Simulation summary

compound & space group & system & functional & mean atomic volume [A^3/atom] & experimental value \\
\hline
CdGe$_{4}$Se$_{2}$Te$_{3}$ & No. 107 & - & LDA & 24.6 & - \\
G-phase Ti$_{6}$Co$_{7}$Al$_{16}$ & - & - & PBE & 14.1 & - \\
In2AlSb3 & P3m1 & - & vdW-DF2 & 38.0 & - \\
Cd$_{2}$CaN$_{2}$ & No. 139 & - & MACE-MPA-0 (machine-learned potential) & 17.3 & - \\
KLaZr$_{2}$O$_{6}$ & No. 38 & - & MACE-MPA-0 (machine-learned potential) & 14.7 & - \\
InGaPSb & No. 25 & +2% biaxial strain in the (001) plane & PBE+D3(BJ) & 27.6 & - \\
IrPtCoAl$_{3}$ & No. 99 & +0.8% uniaxial strain along [100] & PET-OMat-S (machine-learned potential) & 13.4 & - \\
GeSi3C6 & Cm & +1% biaxial strain in the (001) plane & PBE & 10.0 & - \\
RuCo$_{2}$PtSi$_{8}$ & No. 10 & - & PBEsol & 13.9 & - \\
Nb$_{2}$CN & No. 12 & - & PET-OMat-S (machine-learned potential) & 11.3 & - \\
LaScAl2O6 & I-42m & at 1.5 GPa & PBE & 10.3 & - \\
hexagonal-diamond Ge & P63/mmc & - & LDA & 22.1 & Ge (Fd-3m): volume = 22.64 Å³/atom (298 K, diffraction) \\
rock-salt TiN & Fm-3m & - & SCAN & 9.5 & volume = 9.51 Å³/atom (diffraction) \\
HfGe$_{2}$SiO$_{8}$ & No. 143 & +1.2% biaxial strain in the (0001) plane & CHGNet 0.3.0 (machine-learned potential) & 19.7 & - \\
La$_{4}$Pd$_{3}$O$_{10}$ & No. 139 & - & PBEsol & 13.2 & - \\
Sc3InAlN5 & Cm & +1.2% biaxial strain in the (100) plane & r2SCAN & 11.3 & - \\
AuAg$_{9}$In$_{2}$ & No. 123 & -2.4% biaxial strain in the (100) plane & MACE-MPA-0 (machine-learned potential) & 18.4 & - \\
zinc blende HgSe & No. 216 & +1.2% biaxial strain in the (111) plane & MACE-MPA-0 (machine-learned potential) & 31.6 & unstrained HgSe (F-43m): volume = 28.07 Å³/atom (diffraction) \\
ZrV$_{3}$O$_{8}$ & No. 12 & -2% uniaxial strain along [010] & PET-OMat-S (machine-learned potential) & 10.9 & - \\
Y$_{2}$Pd$_{2}$SiTe & No. 160 & - & PBEsol & 21.9 & - \\
ZnCdCuO$_{3}$ & No. 99 & - & r²SCAN+rVV10 & 12.6 & - \\
HfTi$_{3}$O$_{8}$ & No. 71 & - & MACE-MPA-0 (machine-learned potential) & 11.2 & - \\
wurtzite MgTe & - & +1.6% uniaxial strain along [0001] & PBE & 34.7 & unstrained MgTe (P63mc): volume = 32.42 Å³/atom (diffraction) \\
W3MoSe8 & P-6m2 & - & rVV10 & 21.4 & - \\
PbSnSSe & No. 160 & +0.8% biaxial strain in the (0001) plane & PET-MAD-S 1.6 (machine-learned potential) & 27.3 & - \\
Pb$_{2}$HfTiO$_{6}$ & No. 123 & at 3 GPa & PBEsol & 12.9 & - \\
GeSi5N8 & R-3m & - & PET-OMat-S (machine-learned potential) & 8.7 & - \\
Ba$_{2}$TiSnO$_{6}$ & No. 123 & -0.8% biaxial strain in the (100) plane & PET-OMat-S (machine-learned potential) & 13.8 & - \\
zinc blende ZnS & - & - & revPBE+D3(BJ) & 19.1 & volume = 19.78 Å³/atom (diffraction) \\
Sc6InN7 & R-3m & -1% biaxial strain in the (0001) plane & SevenNet-0 (machine-learned potential) & 11.5 & - \\
SrCu$_{2}$O$_{3}$ & No. 65 & at 4.5 GPa & PBEsol & 12.4 & - \\
ThSi$_{2}$ & No. 225 & - & r²SCAN+SOC & 26.3 & ThSi2 (P6/mmm): volume = 20.38 Å³/atom (diffraction) \\